Calculated properties

BEEF-vdW predicts that ordered Mg0.75Cd0.25Se in R-3m has a mean atomic volume of 21.9 Å³/atom.

PBEsol predicts that CaN2O4Ta2Zn in I-42m has a mean atomic volume of 11.6 Å³/atom.

r2SCAN predicts that ordered Ta0.5Nb0.5Mo4 in P-1 has a mean atomic volume of 16.0 Å³/atom.

HSE06 predicts that CCd2 in Fm-3m has a mean atomic volume of 16.4 Å³/atom.

r2SCAN predicts that Lu4P3Sb in Cmmm has a mean atomic volume of 22.7 Å³/atom.

r2SCAN gives La3Zn2Ga in P4/mmm (+0.75% biaxial strain in the (100) plane) a mean atomic volume of 26.8 Å³/atom.

BEEF-vdW gives strontium carbonate in R3m a mean atomic volume of 13.7 Å³/atom. As measured, SrCO3 (Pnma) has a volume of 12.95 Å³/atom (diffraction).

HISS gives CoIrMoW in Pmmm (+1.2% (001) biaxial strain) a mean atomic volume of 13.8 Å³/atom.